DFT results

We ran diffusion Monte Carlo on cohesion (with LDA's fixed nodes) on Na2TeI6 (No. 70) and found that its cohesive energy E_coh from diffusion quantum Monte Carlo is 2.10 eV atom⁻¹.
We ran r2SCAN+U on ScTi3O6 (No. 12) and found that its calculated direct gap E_g^dir is 1.19 eV.
When Ni2TiSiO6 (No. 146) is calculated with r2SCAN+U, the atomic volume is 9.4 Å3/atom.
We ran HSE06 on In23C40F37 (No. 2) and found that its calculated bandgap energy is 0.00 eV.
We ran r2SCAN on Co2Mn5S8 (Cm) and found that its enthalpy of formation is -0.81 eV atom⁻¹.
When IrGe (No. 194) is calculated with r2SCAN, the atomic volume is 16.2 Å3/atom. Experimentally, IrGe (Pnma) has a volume of 15.37 Å³/atom (diffraction).
When Cu3RuO4 (No. 2) is calculated with r2SCAN, the atomic volume is 11.5 Å3/atom.
When delafossite CuScO2 (No. 166) is calculated with r2SCAN+U+rVV10, the net spin moment is 0.00 μB/atom.
When Y2TaTe5 (No. 2) is calculated with r2SCAN+rVV10 (remark: the magnetic order is undecided), the maximum on-site magnetic moment is 0.39 Bohr magnetons, the saturation magnetization is 0.02 T and the magnitude of the spin polarisation P at the Fermi energy is 10 %.
We ran HSE06 on Ag5Fe3F14 (No. 166) and found that its calculated bandgap energy is 2.23 eV.
We ran r2SCAN on ThCuAsSe (No. 62) and found that its enthalpy of formation is -1.16 eV atom⁻¹.
We ran r2SCAN on a (010)-oriented LiSi2O3N surface (No. 7) and found that its surface energy σ is 1.99 J/m2.
We ran r2SCAN on orthorhombic LaVO3 and found that its maximum on-site magnetic moment is 1.41 Bohr magnetons, its saturation magnetization is 0.00 T and its lowest energy among non-FM spin configurations, referenced to FM is -38 meV per magnetic atom. As measured, it has an ordered moment of 1.3 μB (distorted perovskite, for V, neutron scattering).
When BiFeO3 (No. 7) is calculated with r2SCAN+U, the net spin moment is 0.00 μB/atom. In the lab, BiFeO3 (perovskite) shows a saturation moment per atom of 0.01 μB (in a saturating field, 5 K, weak ferromagnetism of canted antiferromagnet, epitaxial film, SQUID magnetometry).
We ran r2SCAN+rVV10 on TbSn3Bi5 (No. 6) (non-spin-polarized) and found that its atomic volume is 33.6 Å3/atom.
We ran r2SCAN+U on NiGeWO6 (No. 158) and found that its enthalpy of formation is -1.70 eV atom⁻¹.
When Mn2Ni6GaGe (No. 166) is calculated with revTPSS, the atomic volume is 11.1 Å3/atom.
We ran PBEsol+DMFT at 600 K with a fixed double counting, paramagnetic on Zr3Fe3Ga2Si (No. 189) (double counting: fixed, bands: pbesol, kelvin: 600) and found that its PM-state E_gap (DMFT) is 0.0 eV, its mass renormalisation factor within DMFT is 2.10, its Sommerfeld coefficient γ per formula unit from DMFT is 35.8 mJ/(mol K²), its largest long-lived local moment along one axis in paramagnetic DMFT is 0.88 Bohr magnetons and its largest instantaneous local magnetic moment along one axis from DMFT is 1.98 Bohr magnetons.
When Sr3ScInSb4 (No. 58) is calculated with r2SCAN, the net spin moment is 0.00 μB/atom.
We ran r2SCAN+U on a (301)-oriented YCuO3 surface (No. 62) (remark: may be polar) and found that its surface energy σ is 1.34 J/m2.
When CaTiRhAgBi3 (No. 156) is calculated with r2SCAN, the calculated bandgap energy is 0.00 eV.
We ran r2SCAN on Y5B (No. 63) and found that its net spin moment is 0.00 μB/atom.
We ran r2SCAN+U on KFe5Ti5F36 (No. 10) and found that its atomic volume is 15.2 Å3/atom.
We ran r2SCAN+U on CoRuO2(BO3) (P21/c) and found that its density ρ is 4.97 g/cm³ and its E_hull (compound itself excluded from the hull) is 108 meV/atom.
When K2Sr3Si8 (No. 215) is calculated with HSE06, the calculated bandgap energy is 1.44 eV.
We ran r2SCAN on FeRh2Al3 (No. 164) and found that its enthalpy of formation is -0.83 eV atom⁻¹.
We ran r2SCAN+U on CsAgFeCrV2O9 (No. 11) and found that its enthalpy of formation is -2.06 eV atom⁻¹.
We ran r2SCAN+rVV10 on ScCoNi3As4 (No. 6) (remark: the magnetic order is undecided) and found that its net spin moment is 0.04 μB/atom.
We ran r2SCAN on Cu8Bi (No. 51) and found that its enthalpy of formation is 0.03 eV atom⁻¹.
We ran r2SCAN+rVV10 on Y6TiF22 (P-1) and found that its enthalpy of formation is -4.36 eV atom⁻¹.
We ran r2SCAN+rVV10 on LiAlHO (No. 8) and found that its density ρ is 2.20 g/cm³, its E_hull (compound itself excluded from the hull) is 68 meV/atom, its energy of cohesion is 4.22 eV atom⁻¹ and its N(E_F) is 0.04 per eV per atom.
When Ba2CuSe3 (No. 14) (non-spin-polarized) is calculated with r2SCAN, the enthalpy of formation is -1.60 eV atom⁻¹.